Computed values

Within GGA-PBEsol, a neutral gallium self-interstitial in ordered In$_{0.5}$Ga$_{0.25}$Al$_{0.25}$P [P3m1, #156] (supercell of 32 atoms) is found to have a computed max. energy gap near E$_F$ of 0.860 eV and a computed energy gap between occupied and unoccupied states of 0.000 eV. In experiments on undoped In0.5Ga0.25Al0.25P (alloy, F-43m), the band gap is 2.25 eV (disordered alloy, at direct-indirect crossover composition).
ScInGaN$_3$ [P3m1, #156] was studied in GGA-PBEsol (remark: without LO-TO splitting), where its ω$_{max}$(Γ) equals 619 1/cm.
Gallium substituting for germanium (4-fold site) in ordered Sn$_{0.5}$Ge$_{2.5}$N$_4$ [R$\bar{3}$m, #166] (20% Ga substitution) was studied in WC, where its net magnetic moment of the simulation cell (spin only) equals 0.969 μB and its max. atomic spin moment m$_s$ equals 0.122 μB.
Within GGA-PBEsol, the (110) surface of Na2CdPb [F-43m] (5.3 Å film) is found to have a work function Φ of 2.8 eV.
Within GGA-PBE, the MnHgTe$_2$ (11$\bar{2}$0) surface [R3m, #160] (slab thickness = 4.5 Å) (remark: not the ground state) is found to have a max. atomic spin moment m$_s$ of 4.229 μB.
Within GGA-PBE, polar orthorhombic zirconium(IV) oxide is found to have a lattice parameter a of 5.324 Å, a unit-cell parameter b of 5.098 Å, a cell length c of 5.128 Å, a mass density of 5.880 g/cm³, an average nearest-neighbor distance of 2.076 Å and a minimum nearest-neighbour distance of 2.045 Å. Measurements on ZrO2 (Pca21) find a = 5.26, b = 5.068, c = 5.077 Å (diffraction, on the paper's own axes). Measurements on ZrO2 (phase not stated) find a density of 5.76 g/cm³.
Within GGA-PBEsol, the Zr$_3$CN$_2$ (10$\bar{1}$0) surface [P$\bar{3}$m1, #164] (slab thickness = 5.6 Å) is found to have a D(E) averaged from about 0.2 eV below to about 0.2 eV above E$_F$ of 0.510 states/eV per atom.
Within GGA-PBEsol, the NiFe (11$\bar{2}$0) surface [R$\bar{3}$m, #166] (slab thickness = 4.9 Å) is found to have a specific surface energy of 2.6 J/m^2.
β-trisilicon tetranitride was studied in GGA-PBE, where its lattice parameter a equals 7.661 Å and its cell length c equals 2.926 Å. Experimentally, Si3N4 (P63/m) has a = 7.595 Å (β).
Within GGA-PBEsol, Hf3Ru3As2P [P3] is found to have a lattice parameter a of 6.448 Å and a cell length c of 3.866 Å.
A free-standing 2D crystal of plumbous oxide [P4/nmm, #129] (thickness 1 layer) was studied in rVV10, where its electron affinity equals 2.3 eV.
the Fe$_2$CoNi$_2$ (110) surface [I4mm, #107] (slab thickness = 5.2 Å) was studied in GGA-PBEsol, where its net magnetic moment μ equals 1.7 μB/atom.